Simulation summary

| formula | symmetry | system | method | remark | result | measured |
|---|---|---|---|---|---|---|
| Sn2GaAu2 | Cmc21, No. 36 | - | rev-vdW-DF2 | - | calculated E_g 0.00 eV | - |
| BaMn2PBi | I4mm, No. 107 | - | rMS-RPBEl | not the ground state | DOS within ~0.2 eV of E_F 0.514 states/eV per atom; electron spin polarization in an energy window around E_F -22.63 %; largest single-site spin moment (m_max) 2.346 μ_B | - |
| monoclinic benzene (C6H6) | - | - | r2SCAN+D3(BJ)-ATM | - | average volume per atom 9.3 Å³/atom | volume = 8.31 Å³/atom (120 K, diffraction) |
| TiTaFePt | F-43m | - | EAM (force field) | - | Voigt–Reuss–Hill shear modulus 26.71 GPa; Hill Young's modulus E_H 76.14 GPa; elastic stiffness constant C11 173.6 GPa; elastic stiffness constant C12 168.3 GPa; elastic stiffness constant C44 76.67 GPa; Poisson's ratio ν_H in the Hill approximation 0.425 | - |
| AlGa6P6As | R3m, No. 160 | - | EV93 | - | direction-averaged hole mass m_h (harmonic mean) 0.296 mₑ | - |
| Si4H8N2S2 | C2/c, No. 15 | - | GW (G0W0 from r2SCAN) | - | calculated E_g 5.06 eV | - |
| PF3 | Ama2, No. 40 | (100) in-plane biaxial strain of -0.75% | LC-ωPBE | - | calculated minimum vertical band gap 13.40 eV | - |
| NiMo8 | I4/mmm, No. 139 | - | PBEsol | without LO-TO splitting | highest optical phonon frequency at Γ 247 1/cm | - |
| PtTe | P63/mmc, No. 194 | - | PBEsol | - | DOS within ~0.2 eV of E_F 0.542 states/eV per atom; average v_F 6.787 10⁵ m/s | - |
| C7H10O5 | P21, No. 4 | under 3 GPa | HSE06+D3(BJ) | - | calculated E_g 6.17 eV | - |
| MgHg2STe2 | I-4m2, No. 119 | (110) in-plane biaxial strain of -0.5% | PBEsol | - | average volume per atom 30.9 Å³/atom | - |
| PtSeO4 | Cmcm | at 5 GPa | HSE06 | - | calculated E_g 1.83 eV | - |
| BeCdSe2 | I-42d | - | HSE06 | - | heat of formation -0.82 eV atom⁻¹ | - |
| C10H12P2O4 | P-1 | - | HSEsol | - | calculated E_g 4.71 eV | - |
| monoclinic WZnO4 | - | under biaxial strain of +2% in the (010) plane, other dimensions fixed | PBEsol | doubtful | direction-averaged hole mass m_h (harmonic mean) 1.607 mₑ | - |
| In5AlP4Sb2 | Cm, No. 8 | - | r²SCAN | - | average electron effective mass 0.07 mₑ | - |
| VWB4 | Pmmm | +2% uniaxial strain along [100] | LDA | - | DOS within ~0.2 eV of E_F 0.454 states/eV per atom | - |
| ordered Sn0.3Ge0.4Si0.3 | Imm2, No. 44 | (001) in-plane biaxial strain of -0.75% | HSE06 | - | average volume per atom 25.1 Å³/atom | - |
| PtRh2Mg6 | P-3m1, No. 164 | - | PBEsol | without LO-TO splitting | highest optical phonon frequency at Γ 337 1/cm | - |
| α-Ta2C | P-3m1, No. 164 | under biaxial strain of -4.5% in the (10-10) plane, other dimensions fixed | HSE06 | - | DOS within ~0.2 eV of E_F 0.169 states/eV per atom | - |
| ordered In0.6Ga0.4As | C2, No. 5 | - | PET-OMat-S (machine-learned potential) | - | heat of formation -0.27 eV atom⁻¹ | - |
| CdB2O4 | I4/m, No. 87 | - | TASK | - | average electron effective mass 0.68 mₑ | - |
| Mo2TaZrS8 | Pmm2, No. 25 | - | GFN1-xTB (tight binding) | doubtful: it relaxed to a cell whose proportions differ from the given one's by over 8% | average volume per atom 18.2 Å³/atom | - |
| In4AuAgLa2 | Amm2, No. 38 | - | LDA | doubtful: it includes the strain energy of another functional's geometry | heat of formation -0.54 eV atom⁻¹ | - |